Simulation summary

GaAl4Sb5 in Cm; PET-OMat-S (machine-learned potential); arithmetic mean of the Voigt and Reuss shear moduli 28.36 GPa; Hill-averaged Young's modulus 71.22 GPa
SnZnTe2, sheet, -1.5% biaxial strain in its plane; PBEsol; electron effective mass m* 0.30 mₑ
Ca3BN2Br3 in R32, no. 155; r2SCAN; hole conductivity effective mass (directional harmonic mean) 3.077 mₑ
ZrMoCS in P-6m2, no. 187, (0001) in-plane biaxial strain of +0.5%; PBEsol; lattice parameter along the a axis 3.365 Å; cell length c 22.81 Å; volumetric mass density 6.869 g/cm³; average distance from each atom to its closest neighbor 2.324 Å; distance from carbon to the closest atom in its first coordination shell 2.146 Å; first-shell C bond distance (max.) 2.307 Å
PbTiBr6, freestanding sheet, uniaxially strained by +1.6% along a shortest lattice vector; MACE-MPA-0 (machine-learned potential); E(ε) − E(0) 0.328 meV per atom; in-plane uniaxial stress (+ tensile, − compressive) 0.113 N/m
Mo3P in I-42m, no. 121; r2SCAN; cell volume per atom 14.5 Å³/atom; vs lab value: volume = 14.46 Å³/atom (173 K, diffraction)
B12PbSn in P4/mmm, no. 123, pressurized to 12 GPa; HSE06@PBE; computed bandgap 1.46 eV
FeSiO3 in C2/c, spins ferromagnetic; HSE06; highest spin moment of any atom 3.388 Bohr magnetons